Computed values

HSE06 hybrid DFT run on ordered In0.25Ga0.75P0.5Sb0.5 [Pm] finished: mean atomic volume = 25.7 Å3/atom
r²SCAN+SOC run on LuGeS [P4/nmm] finished: mean atomic volume = 19.6 Å3/atom
PET-OMAD-S (machine-learned potential) run on Hf4RhIn [P4/mmm], +2.4% equibiaxial strain in (001) finished: mean atomic volume = 20.2 Å3/atom
r²SCAN+rVV10 run on CoPt3O6 [Cmmm], external pressure of 4 GPa (remark: not the ground state) finished: mean atomic volume = 10.9 Å3/atom
DFT (PBEsol) run on ZnHOF [R3m], space group Cm before optimization finished: mean atomic volume = 10.0 Å3/atom; vs lab value: ZnHOF (Pnma): volume 9.38 Å³/atom (diffraction)
GFN1-xTB (tight binding) run on ordered Sn0.25Si0.75 [Cmcm] finished: mean atomic volume = 23.8 Å3/atom
r²SCAN+D3(BJ) run on C2BiO3 [C2/m] finished: mean atomic volume = 13.7 Å3/atom
DFT (PBEsol) run on BaLaPd2P2 [P-3m1] finished: mean atomic volume = 22.0 Å3/atom
DFT (PBEsol) run on OsSi2 [Fm-3m] finished: mean atomic volume = 15.3 Å3/atom
HSE06 hybrid DFT run on Mg3Zn4Se7 [R3m] finished: mean atomic volume = 24.5 Å3/atom
DFT-LDA run on PtHg2Zn3 [P4/mmm] (remark: doubtful: it relaxed to a cell whose proportions differ from the given one's by over 8%) finished: mean atomic volume = 15.4 Å3/atom
r2SCAN meta-GGA run on Ga2STe2 [Imm2], external pressure of 6 GPa finished: mean atomic volume = 25.1 Å3/atom
PET-OMat-S (machine-learned potential) run on Zr5Mo [C2/m], +2.4% equibiaxial strain in (001) finished: mean atomic volume = 22.3 Å3/atom
r²SCAN+rVV10 run on WNb2S2Se4 [P3m1] finished: mean atomic volume = 20.7 Å3/atom
DFT-LDA run on ZrSnS2Te2 [P3m1], -0.75% uniaxial strain parallel to [11-20] finished: mean atomic volume = 25.6 Å3/atom
r2SCAN meta-GGA run on MgRhZn [P-62m] finished: mean atomic volume = 15.9 Å3/atom